Simulation summary

TiZrO4 in P2/c, no. 13 by hybrid DFT (HSE06) => calculated smallest direct gap 4.459 eV [lab value: TiZrO4 (alloy, Pbcn): band gap 3.65 eV (diffuse reflectance at room temperature)]
NbScCa2O6 in P4/mmm, no. 123 by DFT-PBEsol => calculated smallest direct gap 1.418 eV
Os2Hg2O7 in Fd-3m by MACE-MPA-0 (machine-learned potential) => energy of formation -0.92 eV per atom
ZrTiN2 in R-3m by optB88-vdW => density of states within about 0.2 eV of the Fermi level 0.411 states/eV per atom, mean Fermi velocity 6.526 10⁵ m/s
Mg2CdHg2Te5 in I-4m2, +3% biaxial strain in the (110) plane by DFT (LDA) => strain normal to the (110) plane -4.248 %
Al4La in I4/mmm, no. 139 by DFT (LDA) => calculated band gap 0.00 eV
beta-GaSe in P63/mmc, +1.12% shear strain between [1-100] and [0001] by PBE+D3(BJ) (remark: doubtful) => mean electronic relative permittivity 7.907, long-wavelength refractive index (mean over directions) 2.812 [lab value: unstrained GaSe (hexagonal, P63/mmc): electronic permittivity 7.44 (in the basal plane); unstrained GaSe (phase not stated): refractive index 3 (at 514 nm)]
Ba3Mo2O7 in I4/mmm, -1% biaxial strain in the (110) plane by DFT-PBEsol => lattice constant a 4.017 Å, lattice constant c 21.04 Å, density 7.005 g/cm³, mean distance to the nearest neighbour 2.173 Å, shortest distance from Mo to its first shell of neighbours 1.974 Å, longest distance from Mo to its first shell of neighbours 2.024 Å
BiNaS2 in R-3m, no. 166 by DFT (r2SCAN) => energy relative to the P4/mmm structure -94.94 meV/atom
VAlO4 in I41/a, no. 88 by DFT-PBEsol => energy of formation -2.51 eV per atom
rock-salt NbC, -3% isotropic strain within the (111) plane by MEAM (force field) (remark: without LO-TO splitting) => top optical phonon 546 cm⁻¹ [lab value: unstrained NbC (Fm-3m): zone-centre TO phonon 17 THz (zone-centre optical mode, TO and LO not distinguished)]
bütschliite CaK2C2O6, -3% isotropic strain within the (10-10) plane by DFT-PBEsol => lattice constant a 5.415 Å, lattice constant c 17.46 Å, density 2.748 g/cm³, mean distance to the nearest neighbour 1.645 Å, shortest distance from K to its first shell of neighbours 2.739 Å, longest distance from K to its first shell of neighbours 3.006 Å [lab value: unstrained CaK2C2O6 (R-3m): a = 5.38, c = 18.12 Å (X-ray diffraction); unstrained CaK2C2O6 (bütschliite, R-3m): density 2.61 g/cm³ (X-ray density)]
SnSSe, sheet, +2.25% uniaxial strain in its plane, at right angles to a shortest lattice vector, other dimensions held by HSE06@PBE => electron affinity 5.24 eV
Mo2W2S5Se3, freestanding sheet, uniaxially strained in-plane by +3.6%, normal to a shortest lattice vector by optB88-vdW => hole mass (harmonic mean over directions) 2.098 m_e, energy relative to the unstrained cell 14.18 meV/atom, uniaxial stress, positive in tension 4.021 N/m
Ni2PtCo in C2/m, no. 12 by EAM (force field) (remark: without LO-TO splitting) => top optical phonon 294 cm⁻¹
Cs2Cr6O13 in C2/m by PBE+U => volume 13.3 Å³ per atom
AlW4Nb2Ta in P4/mmm, no. 123, +3.6% isotropic strain within the (110) plane by DFT-PBE => density of states within about 0.2 eV of the Fermi level 0.950 states/eV per atom, energy relative to the unstrained cell 35.05 meV/atom, mean in-plane stress, positive in tension 8.850 GPa
SbS2 in C2/c, no. 15 by DFT-PBEsol => volume 23.2 Å³ per atom
monoclinic HfO2, +2% uniaxial deformation along [010], cell otherwise fixed by DFT-PBE => mean electron mass 1.36 electron masses
ZnMgO2 in R3m, no. 160, -3% isotropic strain within the (0001) plane by HSE06@PBE => calculated smallest direct gap 3.397 eV [lab value: ZnMgO2 (alloy, P63mc): band gap 4.5 eV (film)]
BN in Fmm2 by GFN1-xTB (tight binding) => lowest optical phonon at the zone centre (negative if imaginary) 635.3 cm⁻¹
Lu2Si2O7 in C2/m, +3% biaxial strain in the (001) plane by PBE+D3(BJ) => calculated smallest direct gap 4.582 eV [lab value: unstrained Lu2Si2O7 (C2/m): optical gap 7.15 eV (10 K, exciton peak in synchrotron VUV luminescence excitation)]
Ir3Te5Se in Cm, no. 8, +0.8% isotropic strain within the (010) plane by LAK => volume 24.8 Å³ per atom
Al4TeSe2S in P3m1, no. 156, using the Ga4TeSe2S cell parameters by PBE+D3(BJ) => calculated smallest direct gap 1.363 eV
TiO2 in Fm-3m, no. 225, using the HfO2 cell parameters by DFT-PBE => Poisson's ratio (Hill average) 0.358 [lab value: unstrained TiO2 (phase not stated): Poisson's ratio 0.28 (polycrystal, 298 K)]
ZnS in P63mc, no. 186, P63mc starting geometry (form 1) by DFT-PBEsol => energy of formation -0.81 eV per atom [lab value: ZnS (sphalerite, F-43m): formation enthalpy -202.9 kJ/mol (298 K)]
ZnMgGeO4 in I212121, no. 24 by PBEsol+D3 => mean electron mass 0.30 electron masses
MnZn3SeTe3 in Amm2, at 4 GPa by vdW-DF-cx => net moment 0.62 μB per atom
alpha-Ta5Si3 in I4/mcm, started as I4/mcm by MACE-MPA-0 (machine-learned potential) => volume 15.8 Å³ per atom [lab value: volume 15.76 Å³/atom (diffraction)]
Al2GaSb3 in Imm2, no. 44 by DFT-PBEsol => calculated band gap 0.88 eV
SnSi2 in P-3m1 by DFT (LDA) => volume 23.3 Å³ per atom
KNa2Se3 in Amm2, no. 38 by HSE06@PBE => calculated band gap 1.11 eV